Formula  Symmetry  Case  experiment  Theory  Remark  Result
Bi2OSeCl2  Cm  -  -  r2SCAN+D3(BJ)  -  volume 25 A^3/atom
thortveitite-type Sc2Si2O7  -  -2.4% (001) biaxial strain  unstrained Sc2Si2O7 (C2/m): volume 11.47 Å³/atom (diffraction)  r²SCAN  -  volume 11 A^3/atom
CsCoS2  Immm, No. 71  -1.2% [001] uniaxial strain  -  HSE  -  total magnetic moment per atom 1.0 μ_B/atom
BaCa3CdTe5  Cm, No. 8  -  -  AM05  doubtful: it includes the strain energy of another functional's geometry  ΔHf -1.3 eV atom⁻¹
RbNaTe  P4/nmm, No. 129  -  -  PBEsol+D3  -  softest optical mode frequency at q = 0 (negative if unstable) 50.32 cm-1
TiVMo2O6  R3, No. 146  +3.6% (0001) biaxial strain, out-of-plane dimension fixed  -  LDA  doubtful  electronic density of states near the Fermi level (within about 0.2 eV) 0.640 states/eV per atom; degree of spin polarisation around EF -36.68 %; maximum local spin moment 1.245 μB
KPbIrH6  P3m1, No. 156  -  -  GGA-PBEsol  -  ΔHf -0.2 eV atom⁻¹
InBiCl6  P312, No. 149  -  -  PET-MAD-S 1.6+D3(BJ) (machine-learned potential)  -  ΔHf -1.3 eV atom⁻¹
RbAgBr2  R-3m, No. 166  -  -  r2SCAN+D4  -  theoretical lowest direct band-gap energy E_dir 2.822 eV
AuLiCu2  P4/mmm  -  -  LDA  -  electronic density of states near the Fermi level (within about 0.2 eV) 0.274 states/eV per atom; Fermi velocity averaged over the Fermi surface 8.250 10⁵ m/s
SnSe2  P63/mmc, No. 194  -  -  HSE06+D3(BJ)  -  electronic density of states near the Fermi level (within about 0.2 eV) 0.294 states/eV per atom
zinc-blende AlP  F-43m, No. 216  applied [110]–[001] shear of +1.5%  unstrained AlP (zincblende, F-43m): static permittivity 9.9  r²SCAN  -  static dielectric constant ε0 9
BaBiO2I  I4mm  +4.5% shear strain between [100] and [001]  -  GGA-PBEsol  -  static dielectric constant ε0 23
La4RuAu  Cmmm  -  -  vdW-DF  -  electronic density of states near the Fermi level (within about 0.2 eV) 1.220 states/eV per atom
Zr2NS  P63/mmc  -  -  GGA-PBEsol  -  bulk modulus B 188 GPa
BaZn2AlSn  Fmm2  -  -  r²SCAN  -  theoretical Eg 0.0 eV